Calculations on BiIn2LuTe4 in P2/m with DFT-r2SCAN yield a ρ of 6.909 g/cm³, an average nearest-neighbor distance of 3.153 Å, a lattice parameter a of 7.768 Å, a b of 4.441 Å, a cell length c of 8.235 Å and a conventional unit cell angle β of 108.0 degrees.

Calculations on Ba3Bi2Li2NaSb in Cm with DFT-PBEsol yield a ρ of 5.511 g/cm³, an average nearest-neighbor distance of 3.258 Å, a lattice parameter a of 16.42 Å, a b of 10.02 Å, a cell length c of 8.323 Å and a conventional unit cell angle β of 119.5 degrees.

Calculations on Ag2F8IrSr in P2/m with DFT-r2SCAN yield a ρ of 6.191 g/cm³, an average nearest-neighbor distance of 2.141 Å, a lattice parameter a of 4.232 Å, a b of 7.480 Å, a cell length c of 5.524 Å and a conventional unit cell angle β of 96.66 degrees.

With DFT-r2SCAN, we obtain for Br2I4Rb2W in I4/mmm a ρ of 4.907 g/cm³, an average nearest-neighbor distance of 2.924 Å, a lattice parameter a of 8.189 Å, a cell length c of 10.32 Å and an average distance from the W site to its 6 nearest neighbors of 2.677 Å.

Calculations on CsRbZn2Bi2 in P4mm with DFT-PBEsol yield a ρ of 6.331 g/cm³, an average nearest-neighbor distance of 3.128 Å, a lattice parameter a of 4.832 Å, a cell length c of 8.618 Å and an average distance from the Zn site to its 4 nearest neighbors of 2.864 Å.

Calculations on Mn2HgS2Te in I-4m2 with DFT-PBEsol (remark: not the ground state) yield a ρ of 5.525 g/cm³, an average nearest-neighbor distance of 2.462 Å, a lattice parameter a of 4.123 Å and an average distance from the Mn site to its 4 nearest neighbors of 2.534 Å.

With rev-vdW-DF2, we obtain for I2Sb in C2/m a ρ of 5.292 g/cm³, an average nearest-neighbor distance of 3.049 Å, a lattice parameter a of 14.83 Å, a b of 4.262 Å, a cell length c of 10.41 Å and a conventional unit cell angle β of 134.2 degrees.

With DFT-r2SCAN, we obtain for BaBiPRu2 in I4mm a ρ of 8.277 g/cm³, an average nearest-neighbor distance of 2.610 Å, a lattice parameter a of 4.158 Å, a cell length c of 13.45 Å and an average distance from the Bi site to its 4 nearest neighbors of 2.680 Å.

With r²SCAN+rVV10, we obtain for Zr3PtS4Te4 in P2/m a ρ of 5.722 g/cm³, an average nearest-neighbor distance of 2.644 Å, a lattice parameter a of 6.648 Å, a b of 3.773 Å, a cell length c of 12.82 Å and a conventional unit cell angle β of 92.24 degrees.

Calculations on NbRh12V3 in Im-3m with DFT-r2SCAN yield a ρ of 11.17 g/cm³, an average nearest-neighbor distance of 2.666 Å, a lattice parameter a of 7.606 Å and an average distance from the Nb site to its 12 nearest neighbors of 2.716 Å.

Calculations on Pd9Ta2V in P4/mmm with DFT-r2SCAN yield a ρ of 12.48 g/cm³, an average nearest-neighbor distance of 2.728 Å, a lattice parameter a of 3.936 Å, a cell length c of 11.77 Å and an average distance from the V site to its 12 nearest neighbors of 2.802 Å.

With DFT-r2SCAN, we obtain for wurtzite InP in P6_3mc a ρ of 4.707 g/cm³, an average nearest-neighbor distance of 2.554 Å, a lattice parameter a of 4.167 Å, a cell length c of 6.841 Å and an average distance from the P site to its 4 nearest neighbors of 2.556 Å. In the lab, InP (F-43m) shows a density of 4.79 g/cm³ (300 K). In the lab, InP (P63mc) shows a = 4.142, c = 6.801 Å (nanostructure, X-ray diffraction).

With rev-vdW-DF2, we obtain for 1T-CrS2 a ρ of 3.838 g/cm³, an average nearest-neighbor distance of 2.339 Å, a lattice parameter a of 3.309 Å, a cell length c of 5.300 Å and an average distance from the Cr site to its 6 nearest neighbors of 2.339 Å.

With r²SCAN+rVV10, we obtain for GePb3Se4 in R-3m a ρ of 7.001 g/cm³, an average nearest-neighbor distance of 2.668 Å, a lattice parameter a of 8.093 Å and a cell length c of 25.34 Å.

Calculations on Fe2Ni3Pd5 in C2/m with DFT-PBEsol yield a ρ of 10.56 g/cm³, an average nearest-neighbor distance of 2.562 Å, a lattice parameter a of 8.410 Å, a b of 3.624 Å, a cell length c of 8.462 Å and a conventional unit cell angle β of 90.17 degrees.

With DFT-r2SCAN, we obtain for Hf4Se3Te in Cc (Cc atomic arrangement with 38% mixed pairs) a ρ of 11.03 g/cm³, an average nearest-neighbor distance of 2.713 Å, a lattice parameter a of 10.21 Å, a b of 10.21 Å, a cell length c of 6.736 Å and a conventional unit cell angle β of 112.2 degrees.

Calculations on AgHfMgTi in P4mm with DFT-r2SCAN yield a ρ of 7.738 g/cm³, an average nearest-neighbor distance of 2.883 Å, a lattice parameter a of 3.085 Å, a cell length c of 8.082 Å and an average distance from the Ti site to its 12 nearest neighbors of 3.045 Å.

With DFT-r2SCAN, we obtain for CuF6Ge in R-3 a ρ of 4.463 g/cm³, an average nearest-neighbor distance of 1.834 Å, a lattice parameter a of 4.929 Å, a cell length c of 13.27 Å and an average distance from the Ge site to its 6 nearest neighbors of 1.810 Å.

Calculations on Cd2Pb2SnTe5 in R3m with DFT-PBEsol yield a ρ of 7.663 g/cm³, an average nearest-neighbor distance of 3.097 Å, a lattice parameter a of 4.408 Å, a cell length c of 53.94 Å and an average distance from the Cd site to its 6 nearest neighbors of 3.034 Å.

With DFT-r2SCAN, we obtain for HgInPS in R3m a ρ of 6.068 g/cm³, an average nearest-neighbor distance of 2.491 Å, a lattice parameter a of 4.176 Å, a cell length c of 20.57 Å and an average distance from the S site to its 4 nearest neighbors of 2.608 Å.

With DFT-PBEsol, we obtain for BaLa4Sr4 in I4/mmm a ρ of 4.542 g/cm³, an average nearest-neighbor distance of 3.848 Å, a lattice parameter a of 11.75 Å, a cell length c of 5.527 Å and an average distance from the La site to its 12 nearest neighbors of 3.900 Å.

Calculations on CoMnPtSn in F-43m with DFT-r2SCAN yield a ρ of 11.56 g/cm³, an average nearest-neighbor distance of 2.712 Å, a lattice parameter a of 6.264 Å and an average distance from the Pt site to its 8 nearest neighbors of 2.712 Å.

Calculations on AlMnNb in P6_3/mmc (magnetic moments reversed on every other (11-20) plane) with DFT-PBEsol yield a ρ of 6.615 g/cm³ and an average nearest-neighbor distance of 2.566 Å.

Calculations on C3CrHfTa2 in R3m with DFT-r2SCAN (remark: doubtful: a missing or small moment may come from starting with too little spin, or none) yield a ρ of 12.51 g/cm³, an average nearest-neighbor distance of 2.152 Å, a lattice parameter a of 3.124 Å, a cell length c of 29.60 Å and an average distance from the Cr site to its 3 nearest neighbors of 1.973 Å.